Simulation summary

1. InAlP2 (P-4m2), +2% uniaxial strain along [001]: GW (G0W0@PBE) calculated electronic band gap 2.15 eV; vs experimental value: In0.5Al0.5P (zincblende random alloy, F-43m): smallest direct gap 2.6 eV (film, low-temperature optical absorption)
2. KIn6 (Pm-3m): PET-OMAD-S (machine-learned potential) lowest Γ-point phonon frequency excluding acoustic modes (imaginary reported as negative) -42.60 1/cm
3. Fe7InN2 (Fm-3m), biaxially strained by +1.5% in the (001) plane, cell otherwise fixed: PBEsol N(E) within ~0.2 eV of EF 1.231 states/eV per atom, spin polarisation near the Fermi level -43.76 %, largest local spin magnetic moment μ_spin 3.012 μ_B, strain energy per atom 4.612 meV/atom
4. Mg4Nb2O9 (P321), P321 chemical order, 50% hetero-pairs: HSE06 formation energy from the elements -2.75 eV/atom; vs experimental value: Mg4Nb2O9 (P-3c1): formation enthalpy -4424 kJ/mol (powder, DSC heat of reaction of MgO with Nb2O5)
5. BaSi4O9 (C2): r2SCAN bulk modulus B 159 GPa
6. NaNbO3 (sodium niobate) (P4mm): RS-DDH calculated Eg (direct) 4.346 eV; vs experimental value: NaNbO3 (Pbcm): smallest direct gap 4.45 eV (295 K, spectroscopic ellipsometry)
7. TiSSe (I212121), -1% uniaxial strain along [010]: HSE06 calculated Eg (direct) 2.184 eV
8. C6H7N3O3 (P21/c), -0.8% (001) biaxial strain: RS-DDH calculated electronic band gap 5.76 eV
9. W3MoSe6Te2 (Pmm2), +2.25% shear strain between [010] and [001]: r2SCAN+rVV10 calculated Eg (direct) 0.920 eV
10. Pt7Pd (Fm-3m): PET-OMat-S (machine-learned potential) volume per atom 15.6 A^3/atom
11. Yb3Ag2HgGe3 (Imm2): LAK N(E) within ~0.4 eV of EF 0.477 states/eV per atom
12. Mg2PbSe2Te (Cmc21): HSE06 calculated Eg (direct) 2.470 eV, hole effective mass (harmonic mean over directions) 0.897 m₀
13. C3H5ClN2O (P21/c): PBE0 calculated Eg (direct) 6.695 eV
14. Ag2ZnGeSe3Te (Cm): SG4 volume per atom 25.4 A^3/atom
15. WMo2Se4Te2 (P3m1), uniaxial ε_[11-20] = +3.6%, ε⊥ = 0: rev-vdW-DF2 hole effective mass (harmonic mean over directions) 0.751 m₀, strain energy per atom 12.91 meV/atom, uniaxial stress (tension positive) 4.924 GPa
16. TiSiO4 (Cmmm): r2SCAN volume per atom 9.1 A^3/atom
17. AuSnSb (F-43m): r2SCAN (remark: doubtful) N(E) within ~0.2 eV of EF 0.329 states/eV per atom
18. Zn2SnO4 (zinc orthostannate) (C2/m): PBEsol formation energy from the elements -1.59 eV/atom
19. SrLiSeF (P4/nmm): DD-PBE0 calculated Eg (direct) 4.782 eV
20. Cu2HgSnSSe3 (Cm): PBEsol volume per atom 23.3 A^3/atom
21. CdGeTeO6 (P-31m): MACE-MPA-0 (machine-learned potential) shear modulus (VRH average) 16.12 GPa, E_Hill 43.81 GPa, highest phonon frequency at q = 0 for the cell used in the calculation 646.4 1/cm, energy relative to the P312 ordering 177.2 meV/atom, Poisson's ratio (Hill) 0.359
22. YScTl2Se4 (P1): PET-MAD-S 1.6 (machine-learned potential) formation energy from the elements -1.56 eV/atom
23. Li5SbO4 (C2/m): TPSS (remark: doubtful: it includes the strain energy of another functional's geometry) formation energy from the elements -1.65 eV/atom
24. FePt2Ga (I4/mmm), +2% uniaxial strain along [001]: r2SCAN N(E) within ~0.2 eV of EF 0.333 states/eV per atom, average electron speed at the Fermi level 6.588 10⁵ m/s, spin polarisation near the Fermi level -32.01 %, largest local spin magnetic moment μ_spin 3.133 μ_B
25. ordered Rb2K0.5Na0.5Sb (P-6m2): PET-OMAD-S (machine-learned potential) bulk modulus B 12 GPa
26. ordered In0.5Sc0.5N (P-3m1), P-3m1 chemical order, 25% hetero-pairs: HSE06 density ρ 5.555 g/cm³, average nearest-neighbour interatomic distance 2.153 Å, a-axis lattice constant 3.728 Å, length of lattice vector c 18.66 Å
27. NbSnPtTe6 (R3): HISS calculated electronic band gap 0.00 eV
28. BaP2HfO6 (R-3m), on the lattice of BaB2HfO6: LC-ωPBE (remark: doubtful: a control may not isolate what it is meant to, or may not be quite as described) calculated Eg (direct) 10.30 eV
29. Pu2O2S (P-3m1), +2.4% uniaxial strain along [0001], other dimensions held: PBEsol largest local spin magnetic moment μ_spin 4.220 μ_B, strain energy per atom 5.470 meV/atom, uniaxial stress (tension positive) 4.327 GPa
30. Fe3CoSi4 (R3), +2.4% biaxial strain in the (0001) plane: PBEsol out-of-plane strain ε⊥ for the (0001) orientation -1.371 %
31. orthorhombic zinc silicon nitride, +4.5% shear, axes [001] and [100]: MS-B86bl electron effective mass 0.33 m₀
32. ordered Mg0.8Zn0.2Se0.4Te0.6 (Cm): r2SCAN calculated Eg (direct) 2.149 eV